Crystal & Symmetry & Case & Theory & Result & measured \\
\hline
ZrCo4Au & F-43m, cubic & Al_Co defect, 1 out of 16 & PET-OMat-S (machine-learned potential) & energy of substitution -0.89 eV & - \\
Sc3ZnAl3Ge2 & P31m, trigonal & Sc_i^{0} defect, periodic cell with 27 atoms & DFT (r2SCAN) & maximum host-atom displacement 2.906 Å & - \\
Pd8InGa2 & Immm, orthorhombic & Au_Pd defect (next to 2 Ga, 2 In and 7 Pd), 1 out of 24 & DFT (PBEsol) & energy of substitution 0.07 eV & - \\
ordered Sn0.125Si0.875 & P2/m, monoclinic & As_Si defect (site 5 of 7), 1 out of 28 & DFT (r2SCAN) & lattice parameter a 6.852 Å; b lattice parameter 3.957 Å; length of lattice vector c 13.06 Å; average distance from the impurity site to the 4 nearest atoms 2.518 Å; relative variation of the volume per atom 0.239 % & - \\
(100) MgZr2As2 surface & P4/mbm, tetragonal & 14.6 Å thick & PET-OMAD-S (machine-learned potential) & surface energy γ 1.57 J/m2 & - \\
K3Ta2NbO9 & Cmmm, orthorhombic & W_Nb defect, 1 out of 4 & DFT (r2SCAN) & lattice parameter a 5.639 Å; b lattice parameter 16.92 Å; length of lattice vector c 3.988 Å; average distance from the impurity site to the 6 nearest atoms 1.939 Å; relative variation of the volume per atom -0.358 % & - \\
As & C2/m & - & hybrid DFT (HSE06) & average volume per atom 19.5 Å3/atom & As (R-3m): volume 21.30 Å³/atom (4 K, diffraction) \\
(111) Cs2CeI6 surface & Fm-3m, cubic & 6.8 Å thick & DFT (PBEsol) & surface energy γ 0.05 J/m2 & - \\
BaMgSi & Pnma & - & hybrid DFT (HSE06) & computed energy gap 0.39 eV & - \\
ordered Zr0.75Ti0.25As & P3m1, trigonal & V_As^{0} defect (site 1 of 4), periodic cell with 32 atoms & DFT (r2SCAN) & mean outward NN displacement Δr around the defect 0.117 Å; maximum host-atom displacement 0.183 Å & - \\
Al6As5N & P31m, trigonal & - & DFT (PBEsol) & formation energy per atom -0.52 eV per atom & - \\
strontium thiogallate & Cccm, orthorhombic & Sb_S defect (site 1 of 2), 1 out of 32 & optB88-vdW & cell spin magnetic moment 1 μ_B; maximum site-projected spin moment 0.612 μ_B & - \\